v2-sregTM run on tetragonal CrPt₅P (P4/mmm, no. 123), ferromagnetic alignment finished: density of states within about 0.4 eV of the Fermi level = 0.671 states/eV per atom, spin polarisation near the Fermi level = 68.12 %, largest spin moment on one atom = 3.108 μB
r2SCAN+D3(BJ) run on rhombohedral InGaCuO₄ (R3m, no. 160) finished: magnetic moment = 0.14 μB/atom
PET-MAD-S 1.6 (machine-learned potential) run on orthorhombic KAsS₃ (Immm, no. 71) finished: lowest optical phonon at the zone centre (negative if imaginary) = -45.57 cm⁻¹
SCAN0 run on trigonal Mg₆SSeTe₄ (P3m1, no. 156), shear strain of +1.12% between the [0001] and [11-20] directions finished: calculated band gap = 3.63 eV
mBEEF run on TiAlO3 (R-3), +1.5% biaxial strain in the (0001) plane, other dimensions held finished: density of states within about 0.2 eV of the Fermi level = 0.406 states/eV per atom, spin polarisation near the Fermi level = 100 %, largest spin moment on one atom = 0.925 μB
SevenNet-0+D3(BJ) (machine-learned potential) run on tetragonal CO₂ (P4₂/mnm, no. 136), under an applied pressure of 4 GPa finished: volume = 11.2 Å³/atom [observed: CO2 (Pa-3) at ambient pressure: volume 14.82 Å³/atom (150 K, diffraction)]
GGA-PBEsol run on Cr2TeO6 (P42/mnm), spins alternating (100) planes finished: calculated band gap = 0.00 eV
GAM run on AlNb4Mo5 (P4/mmm) finished: volume = 16.6 Å³/atom
HSE run on orthorhombic Si₃GeC₂ (Cmc2₁, no. 36), +0.5% uniaxial strain parallel to [100] finished: calculated band gap = 1.80 eV
WC run on monoclinic Pb₂Hf₂ZrO₈ (C2/m, no. 12), under an applied pressure of 15 GPa finished: calculated band gap = 2.98 eV
GGA-PBEsol run on α-Mg2P2O7 (P21/c) finished: volume = 10.9 Å³/atom [observed: volume 10.84 Å³/atom (diffraction)]
r²SCAN run on cubic NaAg₃HfTe₄ (P-43m, no. 215) finished: volume = 32.5 Å³/atom
AM05 run on hexagonal Hf₂Ti₂Al₃ (P6/mmm, no. 191), +3% uniaxial strain parallel to [1-100] finished: density of states within about 0.2 eV of the Fermi level = 0.510 states/eV per atom
mBEEF run on Fe10Ga5Sn (Immm) finished: calculated band gap = 0.00 eV
r2SCAN+D3(BJ) run on Bi4As2Te3 (P-3m1) finished: hole mass (harmonic mean over directions) = 0.120 m_e
MS1 run on orthorhombic PdCu (Pmmn, no. 59), in the PdAg lattice (remark: doubtful: the average over energy may be far from the value at the Fermi level itself, and can even change the other way) finished: density of states within about 0.2 eV of the Fermi level = 0.718 states/eV per atom